* Co3Pd5 (space group P2/m, no. 10): r2SCAN meta-GGA (remark: not the ground state) volume 14.0 Å3/atom
* LaCuGe (space group P-6m2, no. 187): HSE06 hybrid DFT volume 22.2 Å3/atom
* RuIn3 (space group P42/mnm), +1% biaxial strain in the (110) plane: DFT (PBEsol) volume 22.4 Å3/atom
* ordered Al0.5Ga0.5 (space group R-3m, no. 166): DFT (PBEsol) volume 16.8 Å3/atom
* Ni7Pt2 (space group P-31m, no. 162): DFT (PBEsol) volume 11.6 Å3/atom
* TaRh5 (space group Cmmm, no. 65), -0.5% biaxial strain in the (010) plane: r2SCAN meta-GGA volume 14.2 Å3/atom
* Ta2Mn3Al (space group Cmmm): PET-OMat-S (machine-learned potential) volume 13.8 Å3/atom
* AlGaTe2 (space group P4/nmm), -1% biaxial strain in the (001) plane: PET-OMat-S (machine-learned potential) volume 25.4 Å3/atom
* PbGa2Te4 (space group Cccm, no. 66): r2SCAN meta-GGA volume 32.8 Å3/atom
* Al4Zr2C5 (space group R-3m, no. 166): DFT (PBEsol) volume 11.9 Å3/atom [experimental value: Al4Zr2C5 (R3m): volume 11.86 Å³/atom (diffraction)]
* AlB4Sb3As2 (space group R3m): SCAN+rVV10 volume 18.0 Å3/atom
* Nb3V5Pd (space group Imm2): PET-OMat-S (machine-learned potential) volume 15.4 Å3/atom
* Co2Cu3Pt3 (space group Pm, no. 6): r2SCAN meta-GGA volume 13.1 Å3/atom
* ZnAs2Te (space group R3m, no. 160): BEEF-vdW volume 26.8 Å3/atom
* lanthanum arsenate (LaAsO4) (space group I41/amd, no. 141), -2% biaxial strain in the (001) plane: HSE06 hybrid DFT volume 14.6 Å3/atom
* BeAs2 (space group C2/c, no. 15): HSE06 hybrid DFT volume 18.7 Å3/atom